TiSiO4 (F-43m) / PBE / V/N: 20.9 Å³/atom
WHf2SiO8 (I-4m2) / PBE / V/N: 12.1 Å³/atom
SiC (C2) / GFN1-xTB (tight binding) / V/N: 11.4 Å³/atom; vs lab value: SiC (R3m): volume 10.36 Å³/atom (diffraction)
AgTlTe (Pnma) / r²SCAN+SOC / V/N: 28.4 Å³/atom; vs lab value: volume 27.44 Å³/atom (diffraction)
Co3RuSi8 (R-3m), under uniaxial strain of +1.2% in the [1-100] direction / PBE / V/N: 13.4 Å³/atom
Li2WO4 (Fd-3m) / PBEsol / V/N: 10.7 Å³/atom; vs lab value: Li2WO4 (C2/c): volume 10.36 Å³/atom (diffraction)
PbAl2Mn2Si (P4mm), spins antiparallel between neighbouring (110) planes / LDA / V/N: 15.4 Å³/atom
cubic SnK2Cl6, under uniaxial strain of +2% in the [111] direction / PBEsol / V/N: 27.7 Å³/atom; vs lab value: unstrained SnK2Cl6 (Fm-3m): volume 27.45 Å³/atom (diffraction)